{"formula": "CoFe4Ni3", "sg": "#5", "xc": "MEAM (force field)", "volume [Å³ per atom]": 11.5}
{"formula": "Ga5InP2Sb4", "sg": "#156", "case": "P = 3 GPa", "xc": "SG4", "volume [Å³ per atom]": 25.1}
{"formula": "Al5Ru2Ta", "sg": "#139", "case": "P = 6 GPa", "xc": "optB86b-vdW", "volume [Å³ per atom]": 14.4}
{"formula": "Ag3Br8Cu", "sg": "#166", "xc": "PBEsol", "volume [Å³ per atom]": 24.3}
{"formula": "Sc5Ta4S", "sg": "I4/mmm", "xc": "PET-OMat-S (machine-learned potential)", "volume [Å³ per atom]": 21.1}
{"formula": "Ca4N4Ti", "sg": "#2", "case": "uniaxial [001] strain of -1%", "xc": "r²SCAN", "volume [Å³ per atom]": 15.7, "experimental value": "unstrained Ca4N4Ti (P-1): volume = 15.77 Å³/atom (diffraction)"}
{"formula": "Mo5S6", "sg": "#163", "xc": "r²SCAN", "volume [Å³ per atom]": 15.5}
{"formula": "Hg3Se2Te2Zn", "sg": "#160", "xc": "PET-OMat-S (machine-learned potential)", "volume [Å³ per atom]": 32.0}
{"formula": "CuLi7", "sg": "#12", "xc": "PET-OMat-S (machine-learned potential)", "volume [Å³ per atom]": 17.6}
{"formula": "Ni3Sn", "sg": "#194", "case": "uniaxial [11-20] strain of +3%", "xc": "r²SCAN", "volume [Å³ per atom]": 12.7, "experimental value": "unstrained Ni3Sn (P63/mmc): volume = 12.89 Å³/atom (diffraction)"}
{"formula": "Ag4SSe", "sg": "#166", "xc": "MACE-MPA-0 (machine-learned potential)", "volume [Å³ per atom]": 20.6}
{"formula": "Mo4S6TeSe", "sg": "P1", "xc": "r²SCAN+D3(BJ)", "volume [Å³ per atom]": 19.2}